First-principles data

[PBE] AuScTe2 (space group P4/mmm): density = 8.899 g cm⁻³, mean distance to the closest neighbouring atom = 3.118 Å, lattice parameter along the a axis = 4.925 Å, lattice constant c = 3.825 Å, average Sc-site bond length (4 nearest neighbors) = 3.117 Å
[LAK] ordered Sc0.8In0.2N (space group R-3m), ε_[11-20] = -1.5%, uniaxial: calculated bandgap energy = 0.98 eV
[Tersoff (force field)] beta-quartz silicon(IV) oxide, -2% biaxial strain parallel to (0001): cell volume per atom = 14.1 Å³/atom; vs expt.: unstrained SiO2 (P6222): volume 13.23 Å³/atom (diffraction)
[LDA] niobium monophosphide (space group P-6m2): N(E) within ~0.2 eV of EF = 0.259 states/eV per atom, avg. Fermi velocity vF = 3.278 10⁵ m/s, structural energy difference relative to the I41md form = 11.06 meV per atom
[HSE06@PBE] ordered Sn0.25Si0.75 (space group Imm2): calculated lowest direct bandgap = 0.732 eV
[PBE+D3(BJ)] ZrTiS4 (space group P-3m1), +1% biaxial strain in the (0001) plane: lattice parameter along the a axis = 3.543 Å, lattice constant c = 11.15 Å, density = 3.662 g cm⁻³, mean distance to the closest neighbouring atom = 2.494 Å, minimum first-shell coordination distance d_min of Zr = 2.537 Å, maximum distance from Zr to its first-shell neighbors = 2.537 Å
[PBEsol] Sr2PbO4-type dicadmium stannate (remark: doubtful: it includes the strain energy of another functional's geometry): structural energy difference relative to the Imma form = -18.98 meV per atom
[PBE] CoNiSi (space group F-43m): E_f = -0.02 eV/atom
[PBEsol] Tl6SiGeF14 (space group Cmmm), at 6 GPa: cell volume per atom = 14.8 Å³/atom
[MACE-MPA-0 (machine-learned potential)] Ba2TiNbO6 (space group P4/mmm): cell volume per atom = 13.8 Å³/atom
[PET-MAD-S 1.6 (machine-learned potential)] ZrWTe4 (space group Pc): lowest optical-branch frequency at the BZ center (negative for an imaginary mode) = 27.24 cm⁻¹
[r2SCAN] ordered In0.5Ga0.5N (space group P-4m2): reciprocal of the direction-averaged inverse hole effective mass = 0.191 m₀